Calculated properties

Ta (elemental tantalum) (Im-3m, #229); r²SCAN; C33: 269 GPa; C44: 76.2 GPa; C66: 76.2 GPa; vs expt.: C44 82 GPa (bcc, 300 K, adiabatic)
rocksalt silver monobromide (Fm-3m, #225); r2SCAN+rVV10; C33: 77.3 GPa; C44: 6.8 GPa; C66: 6.8 GPa; vs expt.: C44 7.2 GPa (single crystal, 293 K, ultrasonic)
EuTiO₃ (europium(II) titanate) (Pm-3m, #221); B3LYP; C33: 333 GPa; C44: 114 GPa; C66: 114 GPa; vs expt.: C44 116.3 GPa (cubic perovskite, single crystal, 288 K, resonant ultrasound spectroscopy)
fcc platinum; OFR2; C33: 343 GPa; C44: 61.3 GPa; C66: 61.3 GPa; vs expt.: C44 76.5 GPa (single crystal, 300 K)